## Cd4S3Se in P3m1
SevenNet-l3i5 (machine-learned potential) results
formation energy: -0.6 eV/atom

## MoWO5 in Amm2
PET-OMat-S (machine-learned potential) results
lowest optical phonon at the zone centre (negative if imaginary): 79.67 cm⁻¹

## GeSi3O8 in C2, -0.8% uniaxial strain along [100]
DFT-PBEsol results
volume: 14 Å³/atom

## corundum-type In2O3 in R-3c, [1-100]–[0001] shear strain: +4.5%
DFT-r2SCAN results
mean electron effective mass: 0.19 m_e
lab value: unstrained In2O3 (cubic, Ia-3): electron mass 0.3 m_e

## simple cubic Sn, P = 0.5 GPa
WC results
volume: 28 Å³/atom
lab value: Sn (I41/amd) at ambient pressure: volume 27.06 Å³/atom (298 K, diffraction)

## MoWS2Te2 in P-6m2, biaxial ε∥ = -0.75%, (0001) plane
MACE-MPA-0+D3(BJ) (machine-learned potential) results
volume: 21 Å³/atom

## rock salt InN
AM05 results
calculated band gap: 0.0 eV
lab value: InN (phase not stated): band gap 0.7 eV (approximate, revised value)

## Ba2ZrPbO6 in P4/mmm
DFT-PBEsol results
volume: 15 Å³/atom

## Sc2TaNbN4 in P3m1, biaxial ε∥ = -1.2%, (11-20) plane
DFT-PBE results
lattice constant a: 3.065 Å
lattice constant c: 20.99 Å
density: 8.086 g/cm³
mean distance to the nearest neighbour: 2.183 Å
shortest distance from Sc to its first shell of neighbours: 2.168 Å
longest distance from Sc to its first shell of neighbours: 2.251 Å

## K in R-3m
DFT-r2SCAN results
remark: doubtful: it includes the strain energy of another functional's geometry
energy relative to the bcc structure: -2.42 meV/atom

## SnSSe, 2D slab
DFT-HSE06 results
remark: doubtful
ionization energy: 6.1 eV

## Co3NiAl4 in Im-3m
DFT-PBE results
density of states within about 0.2 eV of the Fermi level: 0.541 states/eV per atom
spin polarisation near the Fermi level: 33.39 %
largest spin moment on one atom: 0.320 μB

## SnPtS2Se2 in P3m1, [11-20]–[0001] shear strain: +3.38%
rev-vdW-DF2 results
mean distance to the nearest neighbour: 2.550 Å
shortest distance from Sn to its first shell of neighbours: 2.604 Å
longest distance from Sn to its first shell of neighbours: 2.709 Å

## cubic perovskite SrTiO3, biaxial ε∥ = +1.5%, (111) plane
GW (G₀W₀@PBE) results
calculated smallest direct gap: 3.461 eV
lab value: unstrained SrTiO3 (cubic perovskite, Pm-3m): smallest direct gap 3.75 eV

## Hf4Ti3C3N4 in I4mm, same cell size and shape as Hf4Zr3C3N4
DFT-PBE results
mean distance to the nearest neighbour: 2.242 Å
mean distance from the Ti site to its 6 nearest neighbours: 2.294 Å

## LiCu3 in I4/mmm, biaxial ε∥ = -1.5%, (110) plane
MS2 results
density of states within about 0.2 eV of the Fermi level: 0.302 states/eV per atom
mean Fermi velocity: 8.901 10⁵ m/s

## CoCu in P4/nmm
PET-OMat-S (machine-learned potential) results
volume: 11 Å³/atom

## theta-Al2O3 in C2/m, biaxial ε∥ = +1.5%, (001) plane
DFT-PBE results
volume: 10 Å³/atom
lab value: unstrained Al2O3 (C2/m): volume 9.37 Å³/atom (diffraction)

## InAlO3 in R3, biaxial ε∥ = +0.75%, (0001) plane
DFT (LDA) results
energy relative to the unstrained cell: 1.735 meV/atom
mean in-plane stress, positive in tension: 3.430 GPa

## Pb3Zr2Te7 in I4/mmm
DFT-PBE results
remark: doubtful: it includes the strain energy of another functional's geometry
formation energy: -0.3 eV/atom

## NbTiReWS8 in Pmm2
GFN1-xTB (tight binding) results
remark: doubtful: it relaxed to a cell whose proportions differ from the given one's by over 8%
density of states within about 0.4 eV of the Fermi level: 0.582 states/eV per atom

## PbSrTi2O6 in Fm-3m, same cell size and shape as BaSrTi2O6
DFT-PBEsol results
mean distance to the nearest neighbour: 2.132 Å
mean distance from the Pb site to its 12 nearest neighbours: 2.784 Å

## SnGe2SiO8 in Pmmm
DFT-PBE results
formation energy: -1.8 eV/atom

## La2Ni2In in P4/mbm, [100]–[001] shear strain: +1.12%
DFT-PBEsol results
density of states within about 0.2 eV of the Fermi level: 0.653 states/eV per atom
energy relative to the unstrained cell: 0.347 meV/atom
shear stress: 0.460 GPa